Simulation summary

| formula | symmetry | system | functional | volume [Å³/atom] | measured |
|---|---|---|---|---|---|
| TaAuAl | I4mm | - | rSCAN | 16.5 | - |
| K2CdSnS4 | C2 | - | HSE06 hybrid DFT | 29.3 | - |
| PtAuNi2Si2 | P3m1 | - | AM05 | 13.6 | - |
| CaAlF6 | Fm-3m | +1.5% uniaxial strain along [111] | vdW-DF3-opt1 | 16.4 | - |
| Cu4Zr2Se3S3 | Cm | -4.5% biaxial strain parallel to (001) | r2SCAN meta-GGA | 19.1 | - |
| RbMgCl3 | Pm-3m | +1% biaxial strain parallel to (110) | PBEsol+D3 | 24.6 | unstrained RbMgCl3 (P63/mmc): volume = 25.54 Å³/atom (diffraction) |
| Pt2In | P-1 | - | SevenNet-0 (machine-learned potential) | 17.3 | - |
| eta-AuSn4 | Ccce | -0.8% biaxial strain parallel to (010) | AM05 | 25.2 | unstrained AuSn4 (Aea2): volume = 24.84 Å³/atom (diffraction) |
| Cu2InSnSb2 | R3m | - | HSE06 hybrid DFT | 22.7 | - |
| ScGe2SbTe5 | Cm | - | PET-OMat-S (machine-learned potential) | 31.2 | - |
| ZnSc2O | R3m | - | r²SCAN+rVV10 | 15.2 | - |
| Be4TeSe3 | Amm2 | - | MACE-MPA-0 (machine-learned potential) | 19.9 | - |
| In2GaAsSb2 | P3m1 | - | GGA-PBEsol | 30.4 | - |
| PdSe2I6 | P-1 | at 4 GPa | r²SCAN+D3(BJ)-ATM | 30.9 | - |
| Sr2Mg5Ga3 | Amm2 | - | BEEF-vdW | 26.1 | - |
| Cu2IrAg | Pmmm | - | GGA-PBEsol | 13.5 | - |